Compound  Symmetry  Case  Functional  Remark  Computed band gap [eV]  expt.
HfSiO4  Cmmm  -  DFT-PBEsol  -  1.8  HfSiO4 (amorphous): band gap = 6.0 eV
C2H6IAs  Pbca  lattice parameters set to C2H6ISb values  rVV10  -  2.6  -
Mn5V3  Cmmm  -  DFT-PBEsol  -  0.0  -
CsAgS3  C2/c  -  evGW0@r²SCAN  -  3.2  -
N  P63/mmc  +1% biaxial strain in the (0001) plane  DFT (LDA)  -  6.0  N2 (Pa-3): optical gap = 8.5 eV (film, 6 K, VUV absorption)
CsKTeF6  P312  shear strain of +1.2% between the [0001] and [11-20] directions  DD-RSH-CAM  -  8.4  -
wurtzite ZnS  P6_3mc  -  HISS  -  4.0  band gap = 3.91 eV (2H, 2 K, gap at Gamma)
LaRu3B2  P6/mmm  -  DFT (LDA)  -  0.0  -
CuAlS2  P42/m  -  hybrid DFT (HSE06)  -  4.4  CuAlS2 (chalcopyrite, I-42d): band gap = 3.5 eV (298 K)
YInGaN3  Imm2  -  hybrid DFT (HSE06)  -  1.6  -
Co3Pt2Ni  P3m1  -  DFT (r2SCAN)  -  0.0  -
Ru2NiAgAl6  Amm2  -  hybrid DFT (HSE06)  -  0.0  -
Ba2LaRuO6  P-1  -  hybrid DFT (HSE06)  -  2.2  -
Mg2LaTaO6  R-3  -  AM05  -  4.3  -
SnZrGe2O8  P-42m  -  hybrid DFT (HSE06)  -  2.9  -
HfPtGe  Pnma  -  hybrid DFT (HSE06)  -  0.0  -
V3Nb3Ge2Si  P-62m  at 10 gigapascals  PBEsol+DMFT  -  0.0  -
Sc5YGaN7  R3m  -  DFT-PBEsol  doubtful: the gap is so narrow that the bands may be crossed or inverted  0.1  -
η-AuSn4  Ccce  +1.2% strain applied along the [100] axis  DFT (r2SCAN)  -  0.0  -
ordered ZrSe1.2Te0.8  P-3m1  (0001) biaxial strain, ε = +1%  HSE12s+SOC  -  0.0  -
C4N5S3  P-1  at 4 gigapascals  r²SCAN-L  -  0.0  -
In2AlSb3  I4/mmm  -3% strain applied along the [110] axis  hybrid DFT (HSE06)  -  0.0  -
CrPt3  I4/mmm  spins up-down-up-down  DFT (LDA)  -  0.0  -
PbCd4S3Se2  I4mm  -  DFT-PBEsol  -  0.0  -